At the HISS level, the (11-20) surface of CdZn3Se3Te (space group P3m1) (10.3 Å film) shows an ionization potential of 6.02 eV.

According to DFT-PBEsol, neutral aluminum on the platinum site in intermetallic BaPtAl₆ (space group P4/mmm) (32-atom cell, from the pure elements) has a formation energy of 2.94 eV.

According to DFT-PBEsol, Mg₂La₃Pt₂AuIn(010) (space group Amm2) (6.6 Å film) has a surface energy of 1.19 J/m².

At the TASK level, FeSi-type RuSi (space group P2₁3) shows a calculated widest gap near the Fermi level of 0.299 eV and a calculated gap between filled and empty levels of 0.299 eV. Measurements on RuSi (P213) find a band gap of 0.26 eV (electrical transport).

According to DFT-r2SCAN, Cu2ZrAs2 (space group P-3m1) has a lattice constant a of 3.948 Å, a lattice constant c of 6.352 Å, a density of 7.132 g/cm³, a mean distance to the nearest neighbour of 2.467 Å and a mean distance from Zr to its 6 nearest neighbours of 2.771 Å.

According to WC, Ba₄Te₃Se (space group Im3̄m) has a hole mass (harmonic mean over directions) of 0.268 m_e.

According to r2SCAN+D3(BJ), the (110) surface of lithium calcium bromide Li₂CaBr₄ (space group C2/m) (8.1 Å film) has an ionization potential of 7.33 eV.

According to DFT-HSE06, intermetallic Fe₄Co(010) (space group Fmmm) (7.9 Å film) (remark: doubtful: it includes the strain energy of another functional's geometry) has a surface energy of 2.30 J/m².

At the DFT-PBEsol level, the (110) surface of Sc2RuCo (space group P4/mmm) (4.4 Å film) shows a density of states within about 0.2 eV of the Fermi level of 1.225 states/eV per atom, a spin polarisation near the Fermi level of -45.92 % and a largest spin moment on one atom of 0.953 μB.

According to DFT-HSE06, intermetallic Ca₄Ag₂Ga(0001) (space group R3̄m) (8.3 Å film) has a work function of 2.76 eV.

At the SG4 level, intermetallic Ta₂MoCo (space group P4/mmm) shows a density of states within about 0.2 eV of the Fermi level of 0.823 states/eV per atom and a mean Fermi velocity of 3.343 10⁵ m/s.

At the DFT-r2SCAN level, the (112̄0) surface of sodium fluoride NaF₃ (space group R3̄m) (7.4 Å film) shows an electron affinity of 6.00 eV.

At the PET-MAD-S 1.6 (machine-learned potential) level, a neutral Ti-on-W antisite in TiWP2 (space group P-3m1) (36-atom cell, from the pure elements) shows a formation energy of -1.99 eV.

According to rVV10, intermetallic FeCuAl(100) (space group P4/nmm) (7.3 Å film) (remark: doubtful: it includes the strain energy of another functional's geometry) has a surface energy of 2.11 J/m².

At the DFT (LDA) level, a neutral tellurium vacancy defect (site 1 of 3) in a sheet of Mo₂SeTe₃ (36-atom cell) shows a density of states within about 0.4 eV of the Fermi level of 0.352 states/eV per atom.

According to DFT-r2SCAN, the (010) surface of yttrium tungsten oxide YWO₄ (space group Cmmm) (3.4 Å film) (remark: doubtful) has a work function of 3.31 eV.